{"formula": "delafossite CuTaN2", "sg": "R-3m", "case": "-3% uniaxial strain along [1-100]", "xc": "DFT-PBE", "volume [Å³ per atom]": 12, "lab value": "unstrained CuTaN2 (R-3m): volume = 12.38 Å³/atom (293 K, diffraction)"}
{"formula": "cubic NiPdRh4S8", "sg": "F-43m", "case": "at 3 GPa", "xc": "DFT-PBE", "volume [Å³ per atom]": 17}
{"formula": "rhombohedral Bi3SbTe6", "sg": "R3m", "case": "-2% biaxial strain in the (0001) plane", "xc": "PBE+D3(BJ)", "volume [Å³ per atom]": 32}
{"formula": "rhombohedral GaAlPSb", "sg": "R3m", "case": "-3% biaxial strain in the (10-10) plane", "xc": "DFT-PBE", "volume [Å³ per atom]": 24}
{"formula": "trigonal ordered In0.5Al0.5N", "sg": "P3m1", "xc": "r²SCAN+rVV10", "volume [Å³ per atom]": 13}
{"formula": "LiPdGa2", "sg": "Fm-3m", "case": "+2.4% biaxial strain in the (001) plane", "xc": "AM05", "volume [Å³ per atom]": 14, "lab value": "unstrained LiPdGa2 (Fm-3m): volume = 13.87 Å³/atom (diffraction)"}
{"formula": "monoclinic ordered W0.5Mo0.5S2", "sg": "Pm", "case": "+2.25% biaxial strain in the (001) plane", "xc": "MACE-MPA-0+D3(BJ) (machine-learned potential)", "volume [Å³ per atom]": 18}
{"formula": "hcp Cu", "case": "+2% biaxial strain in the (11-20) plane", "xc": "GFN1-xTB (tight binding)", "volume [Å³ per atom]": 14, "lab value": "unstrained Cu (Fm-3m): volume = 11.81 Å³/atom (diffraction)"}
{"formula": "rhombohedral AuSbAsCl", "sg": "R3m", "xc": "DFT-PBEsol", "volume [Å³ per atom]": 24}
{"formula": "Ta3Mn3Al2", "sg": "R3m", "xc": "DFT-PBE", "remark": "doubtful", "volume [Å³ per atom]": 15}
{"formula": "hexagonal SiC", "sg": "P-6m2", "xc": "r²SCAN+rVV10", "volume [Å³ per atom]": 14, "lab value": "SiC (R3m): volume = 10.33 Å³/atom (diffraction)"}
{"formula": "In5AlN6", "sg": "R3", "xc": "GFN1-xTB (tight binding)", "volume [Å³ per atom]": 17}
{"formula": "monoclinic ordered Si0.375Ge0.625", "sg": "Pm", "case": "+1% biaxial strain in the (010) plane", "xc": "Tersoff (force field)", "volume [Å³ per atom]": 22}
{"formula": "Ta2O5", "sg": "Pmm2", "case": "at 5 GPa", "xc": "PET-OMat-S (machine-learned potential)", "volume [Å³ per atom]": 12, "lab value": "Ta2O5 (Pmmm) at ambient pressure: volume = 12.73 Å³/atom (diffraction)"}
{"formula": "orthorhombic Ir4CoCu4Al7", "sg": "Cmm2", "xc": "DFT (LDA)", "volume [Å³ per atom]": 13}
{"formula": "tetragonal ScGaAl2N4", "sg": "P-42m", "xc": "DFT-PBE", "volume [Å³ per atom]": 12}
{"formula": "monoclinic ordered In0.5Ga1.5O3", "sg": "Cm", "xc": "GFN1-xTB (tight binding)", "volume [Å³ per atom]": 12}
{"formula": "trigonal InGa3Te2Se2", "sg": "P3m1", "xc": "PET-OMat-S+D3(BJ) (machine-learned potential)", "volume [Å³ per atom]": 28}
{"formula": "Lu2FeCoC2", "sg": "Pmmm", "case": "+1.2% biaxial strain in the (100) plane", "xc": "DFT-PBEsol", "volume [Å³ per atom]": 14}
{"formula": "cubic Ba3WS6", "sg": "Fm-3m", "case": "at 1.5 GPa", "xc": "DFT-r2SCAN", "volume [Å³ per atom]": 28}
{"formula": "orthorhombic ordered RuGe0.5Si0.5", "sg": "Pmn21", "case": "-1% biaxial strain in the (001) plane", "xc": "MACE-MPA-0 (machine-learned potential)", "volume [Å³ per atom]": 14}
{"formula": "tetragonal PbTiO3", "sg": "P4mm", "case": "at 4 GPa", "xc": "DFT (LDA)", "volume [Å³ per atom]": 12, "lab value": "PbTiO3 (P4mm) at ambient pressure: volume = 12.66 Å³/atom (90 K, diffraction)"}
{"formula": "beta-FeB", "sg": "Pnma", "case": "+0.75% uniaxial strain along [010]", "xc": "DFT-PBE", "volume [Å³ per atom]": 8, "lab value": "unstrained FeB (Pnma): volume = 8.23 Å³/atom (300 K, diffraction)"}
{"formula": "tetragonal TlAlAs2", "sg": "P4/mmm", "case": "at 3 GPa", "xc": "PBE+D3(BJ)", "volume [Å³ per atom]": 20}